SrMgO₄ (space group #97); MACE-MPA-0 (machine-learned potential); volume: 12 Å³/atom
ZrGeO₄ (space group #113); PBE; density: 5.528 g/cm³; mean distance to the nearest neighbour: 1.955 Å; lattice constant a: 4.686 Å; lattice constant c: 6.235 Å; mean distance from the Zr site to its 6 nearest neighbours: 2.103 Å
InAlSb2 (space group R3m), at 2 GPa; PBE; lowest optical phonon at the zone centre (negative if imaginary): 36.31 cm⁻¹
TiHfSrBaO₆ (space group #47); MACE-MPA-0+D3(BJ) (machine-learned potential); energy relative to the P42/mmc order: -2.042 meV/atom
Sn2Si4C3Ge3 (space group Cm), +2.4% biaxial strain in the (010) plane; LDA; density of states within about 0.4 eV of the Fermi level: 0.206 states/eV per atom
Ru₄HfCaGe₄ (space group #12), [001], [010] shear strain component = +3.6%; PBEsol; computed band gap: 0.0 eV
Zr3Ti2Si3 (space group P63/mcm); r²SCAN; formation energy: -0.9 eV/atom
Fe₃RuW₂ (space group #40), (010) biaxial strain, ε = -0.5%; PBEsol; lattice constant a: 7.689 Å; lattice constant b: 8.184 Å; lattice constant c: 4.734 Å; density: 14.19 g/cm³; mean distance to the nearest neighbour: 2.443 Å; shortest distance from W to its first shell of neighbours: 2.705 Å
Al₃Ru₂Nb₃ (space group #25); PBEsol; computed band gap: 0.0 eV
SnTi₂Pb₃O₉ (space group #8), (001) biaxial strain, ε = -0.75%; PBE (remark: doubtful); mean electron effective mass: 0.87 m_e
PbSi4C5 (space group I-4); PBEsol; mean electron effective mass: 0.34 m_e
GeSi9 (space group R3m); MACE-MPA-0 (machine-learned potential); shear modulus (Hill average): 47.95 GPa; Young's modulus (Hill average): 121.0 GPa; elastic constant C11: 159.8 GPa; elastic constant C12: 53.11 GPa; elastic constant C13: 40.86 GPa; elastic constant C33: 170.6 GPa
α-GeSe (space group Pnma); rev-vdW-DF2; formation energy: -0.3 eV/atom; vs measured: formation enthalpy -50.3 kJ/mol (298.15 K)
Bi₂InTl (space group #123); PBE; elastic constant C33: 41.70 GPa; elastic constant C44: 13.64 GPa
LaHg2 (space group P6/mmm); r²SCAN; lowest optical phonon at the zone centre (negative if imaginary): 45.34 cm⁻¹
HgMg₂S₂Se (space group #8); MACE-MPA-0 (machine-learned potential); bulk modulus: 50 GPa
Ag₃Sb (space group #59), (010) biaxial strain, ε = -1%; PBE; longest distance from Sb to its first shell of neighbours: 3.126 Å; strain normal to the (010) plane: 1.252 %
NiPd (space group #221); SevenNet-l3i5 (machine-learned potential); formation energy: 0.1 eV/atom
AlBr3, sheet; PBEsol; electron affinity: 3.0 eV
VNaO₂ (space group #12), (100) biaxial strain, ε = +2.4%; PBEsol; lattice constant a: 5.012 Å; lattice constant b: 2.974 Å; lattice constant c: 5.835 Å; density: 4.272 g/cm³; mean distance to the nearest neighbour: 2.105 Å; shortest distance from Na to its first shell of neighbours: 2.344 Å; vs measured: VNaO2 (C2/m): a = 5.176, b = 3.008, c = 5.634 Å (powder, 91.5 K, diffraction, on the paper's own axes)
AlInSe₃ (space group #167); PBEsol; density: 5.591 g/cm³; mean distance to the nearest neighbour: 2.546 Å; lattice constant a: 6.711 Å; lattice constant c: 17.30 Å; mean distance from the Se site to its 3 nearest neighbours: 2.548 Å
Si₃Ge₂Sn (space group #156), +2% [1-100] uniaxial strain; PBEsol; density of states within about 0.2 eV of the Fermi level: 0.074 states/eV per atom
ReSTe, sheet, on the lattice of NbSTe; PBEsol; density of states within about 0.2 eV of the Fermi level: 1.141 states/eV per atom
stannite CoCu₂SiS₄, at 2.5 GPa; PBEsol; lattice constant a: 5.069 Å; lattice constant c: 10.25 Å; density: 4.315 g/cm³; mean distance to the nearest neighbour: 2.179 Å; shortest distance from Cu to its first shell of neighbours: 2.229 Å; longest distance from Cu to its first shell of neighbours: 2.229 Å; vs measured: CoCu2SiS4 (I-42m) at ambient pressure: a = 5.269, c = 10.336 Å (295 K, powder XRD); CoCu2SiS4 (tetragonal, I-42m) at ambient pressure: density 3.9764 g/cm³ (calculated from X-ray cell)